First-principles data

cubic Cs₂KMnF₆
functional: PBE+D3
spin moment of manganese: 3.17 Bohr magnetons

orthorhombic MgTe₂O₅ in Pbcn
functional: r2SCAN+D3
a: 7.253 angstrom
b-axis length: 10.636 angstrom
c-axis lattice parameter: 5.951 angstrom
measured: a = 7.239, b = 10.658, c = 5.988 Å (295 K, diffraction, on the paper's own axes)

rock-salt lithium bromide in Fm-3m
functional: r2SCAN+rVV10
ΔEf: -1.7 eV/atom
measured: formation enthalpy -350.2 kJ/mol (298 K, thermochemical tables)

fluorite uranium(IV) oxide
functional: RPBE
spin moment of uranium: 1.70 Bohr magnetons
measured: ordered moment 1.74 μB (fluorite, for U, 5 K)

C15 CaAl₂ in Fd-3m
functional: DFT-PBE
ΔEf: -0.3 eV/atom
measured: formation enthalpy -100 kJ/mol

monoclinic CuMnO₂ in C2/m
functional: rev-vdW-DF2
ΔEf: -1.3 eV/atom

orthorhombic TlHgCl₃ in Pnma, geometry from r2SCAN plus rVV10 nonlocal correlation
functional: r2SCANh
computed VBM–CBM gap: 3.4 eV
measured: band gap 2.74 eV (single crystal, 292 K, optical absorption edge)

β-K2SO4-type thallium(I) selenate
functional: r2SCANh
computed lowest direct bandgap: 4.61 eV